First-principles data

Task: estimate the r²SCAN result for tetragonal ordered Mg<sub>0.5</sub>Cd<sub>0.5</sub>S(112) surface (space group P-4m2).
Answer: surface energy γ 0.57 J m⁻²

Q: What does r²SCAN give for monoclinic MnFeSi<sub>2</sub>(100) surface (space group P2<sub>1</sub>)?
A: The surface energy γ is 1.78 J m⁻².

Experiment gives TlSbS2 (P-1) a volume of 26.66 Å³/atom (diffraction).
Task: estimate the r²SCAN result for monoclinic TlSbS<sub>2</sub> (space group C2/c).
Answer: volume per atom 28.4 Å^3/atom

Task: estimate the a fit to the RPA's screening (on r2SCAN's bands) result for rhombohedral Cd<sub>2</sub>SnTe<sub>3</sub> (space group R3m).
Answer: inverse screening length 1.12 Å⁻¹